First-principles data

Compound  Space group  Case  Theory  Mean atomic volume [Å³ per atom]  experiment
rhombohedral CaInF₃  R3̄c  -  r²SCAN  17.3  -
tetragonal GeSi₄Se₄S₂  I4̄m2  -  r²SCAN  26.6  -
hexagonal GaAl₃Se₆  P6  -  r²SCAN  50.9  -
PmMg2Cu4Ge4  I4/mmm  -  r²SCAN  16.8  -
monoclinic Th₃PoO₈  Cm  -  r²SCAN  14.4  -
hexagonal Y₂Tc₃Rh  P6₃/mmc  -  PBEsol  17.7  -
orthorhombic Sc₂OsB₂  Cmmm  -  r²SCAN  12.8  -
Tm5Pb2Ge2  Cmce  -  r²SCAN  25.6  -
tetragonal GaAl₃N₄  P4̄m2  -  HSE06  10.6  -
K2I4O11  C2/c  -  HSE06  21.5  -
triclinic Rb₁₆Th₈Se₂₅  P1  -  r2SCAN+rVV10  34.2  -
monoclinic Ba₂AgReN₄  P2₁/m  -  r²SCAN  18.2  -
cubic PtS₂ (platinum disulphide)  Fd3̄m  -  HSE06  20.7  PtS2 (P-3m1): volume = 18.26 Å³/atom (diffraction)
orthorhombic In₃SbTe₂ (indium antimony telluride)  Immm  -  r2SCAN+rVV10  28.8  -
cubic SnO (tin(II) oxide)  P2₁3  -  r2SCAN+rVV10  17.7  SnO (P4/nmm): volume = 18.13 Å³/atom (296 K, diffraction)
α-PbO2-type germanium oxide  Pbcn  -  HSE06  9.1  GeO2 (P42/mnm): volume = 9.20 Å³/atom (diffraction)
3R-Nb₂CS₂  -  -  r²SCAN  16.5  volume = 15.76 Å³/atom (diffraction)
triclinic BiNiO₃ (bismuth nickel oxide)  P1̄  -  r2SCAN+U  11.8  -
rhombohedral SnSi₄  R3̄m  -  r²SCAN  22.8  -
cubic CoNi₆Pd  Fm3̄m  -  r²SCAN  11.3  -
tetragonal NdMn₂Ge₂  I4/mmm  -  r²SCAN  19.0  -
trigonal Al₂CS  P3̄m1  -  HSE06  16.6  -
monoclinic Y₄CdMo₃O₁₆  P2/c  -  r²SCAN  12.7  -
tetragonal UMnC₂  P4/nmm  -  r²SCAN  11.9  -
W2P4TeSe3  Pm  -  r2SCAN+rVV10  21.9  -
Li2CaO  P3m1  no spin  r²SCAN  19.0  -
rhombohedral Ca₂SnC₆O₆N₆  R3̄  -  r2SCANh  11.5  -
GdFeNi2Cu2  Cmmm  -  r²SCAN  14.2  -
BaCr5S8  C2/m  -  r²SCAN  18.5  -
tetragonal Ge₂Si  P4₃2₁2  -  HSEsol  19.3  -
β-molybdenum(IV) telluride  -  -  r2SCAN+rVV10  26.1  MoTe2 (P63/mmc): volume = 24.96 Å³/atom (diffraction)
hexagonal Hf₃Ru₃As₂P  P6̄2m  -  r²SCAN  15.6  -